Simulation summary

PBE+D3(BJ) gives ReHfSe4 (P2/m, no. 10) (4 GPa) a V/N of 19.5 Å³/atom.
PET-OMat-S (machine-learned potential) predicts that Al10CoMo (R-3, no. 148) (+0.8% isotropic strain within the (0001) plane) has a V/N of 15.3 Å³/atom.
LDA gives GaInPAs (C2, no. 5) (C2-ordered) a V/N of 23.4 Å³/atom.
SevenNet-l3i5 (machine-learned potential) predicts that Fe2LiNaF6 (Amm2, no. 38) (remark: doubtful: it relaxed to a cell whose proportions differ from the given one's by over 8%) has a V/N of 12.0 Å³/atom.
LDA gives InCuO2 (P3m1, no. 156) (-1.5% isotropic strain within the (0001) plane) a V/N of 13.1 Å³/atom. Experiment gives unstrained InCuO2 (R-3m) a volume of 13.60 Å³/atom (diffraction).
rigid-ion Morse (force field) gives Sn2CaBaO6 (Imm2, no. 44) a V/N of 13.4 Å³/atom.
SCAN gives SnGeSi (Pmm2, no. 25) (-1.5% uniaxial deformation along [001]) a V/N of 25.3 Å³/atom.
GGA-PBE gives cubic Co3O4 (remark: doubtful) a V/N of 9.3 Å³/atom. Experimentally, it has a volume of 9.37 Å³/atom (diffraction).
PBE+D3(BJ) gives NbSn2VTe8 (P2/m, no. 10) a V/N of 27.9 Å³/atom.
rev-vdW-DF2 gives PdPtSe2 (R3m) a V/N of 19.7 Å³/atom.
GGA-PBEsol predicts that K2TaNbSe6 (Fm-3m) (at 4 GPa) has a V/N of 24.5 Å³/atom.
PBE+D3(BJ) predicts that InB5N6 (P-6m2) has a V/N of 11.2 Å³/atom.
GGA-PBEsol gives MoWO6 (I4/mmm, no. 139) (-1.5% isotropic strain within the (100) plane) a V/N of 13.5 Å³/atom.
MACE-MPA-0 (machine-learned potential) predicts that MoNbN2 (P-6m2, no. 187) (7.5 GPa) has a V/N of 10.3 Å³/atom.
PET-OMAD-S (machine-learned potential) predicts that AsS (Fm-3m) has a V/N of 18.6 Å³/atom. When AsS (P21/c) is measured, the volume is 24.96 Å³/atom (293 K, diffraction).
GFN1-xTB (tight binding) predicts that Ni2PtCoSi4 (Pm, no. 6) (+1% isotropic strain within the (010) plane) (remark: doubtful: it relaxed to a cell whose proportions differ from the given one's by over 8%) has a V/N of 14.0 Å³/atom.
PET-OMat-S (machine-learned potential) gives GaIn4AsSb4 (R-3m, no. 166) (2 GPa) a V/N of 25.9 Å³/atom.
MACE-MPA-0 (machine-learned potential) predicts that Heusler AlMn2V has a V/N of 12.2 Å³/atom.
PET-MAD-S 1.6 (machine-learned potential) predicts that MgGeO3 ilmenite (+1.5% uniaxial deformation along [11-20]) has a V/N of 9.8 Å³/atom. When unstrained MgGeO3 (R-3) is measured, the volume is 9.67 Å³/atom (diffraction).
LDA gives ZrGeTe (P4/nmm) (-2.4% uniaxial strain along [001]) a V/N of 20.4 Å³/atom. As measured, unstrained ZrGeTe (P4/nmm) has a volume of 21.42 Å³/atom (diffraction).
GGA-PBEsol gives ilmenite-type SnMnO3 a V/N of 11.9 Å³/atom. When it is measured, the volume is 12.02 Å³/atom (diffraction).
optB88-vdW gives AlIn2PSb2 (Cm, no. 8) a V/N of 30.7 Å³/atom.
GGA-PBE gives Zn3Cd3S4Se2 (P3m1, no. 156) (-2% isotropic strain within the (0001) plane) a V/N of 23.6 Å³/atom.
PET-OMat-S (machine-learned potential) gives VO2 (I4/m) (remark: doubtful: it relaxed to a cell whose proportions differ from the given one's by over 8%) a V/N of 12.7 Å³/atom. As measured, VO2 (P21/c) has a volume of 9.84 Å³/atom (diffraction).
LAK gives Al2YLuO6 (P4/mmm, no. 123) (4.5 GPa) a V/N of 9.8 Å³/atom.
PET-MAD-S 1.6 (machine-learned potential) gives Ta6RhPt (P4/mmm) a V/N of 17.1 Å³/atom.
PET-OMat-S (machine-learned potential) gives NiCo2Rh (P3m1, no. 156) a V/N of 11.8 Å³/atom.
PBE+D3(BJ) predicts that Al3As2Sb (Imm2, no. 44) has a V/N of 24.7 Å³/atom.
PET-OMat-S (machine-learned potential) predicts that ZrRu6Ge3Si3 (P-6m2) has a V/N of 15.2 Å³/atom.
LDA predicts that SnAg3 (P-6m2, no. 187) has a V/N of 17.9 Å³/atom. As measured, SnAg3 (Pmmn) has a volume of 18.49 Å³/atom (diffraction).
LDA gives C (Fmmm) (+1% uniaxial strain along [100]) a V/N of 8.5 Å³/atom. As measured, unstrained C (Fmmm) has a volume of 8.74 Å³/atom (diffraction).
GGA-PBEsol gives cubic PbVO3 (Pm-3m) a V/N of 11.4 Å³/atom. Experiment gives PbVO3 (P4mm) a volume of 13.53 Å³/atom (300 K, diffraction).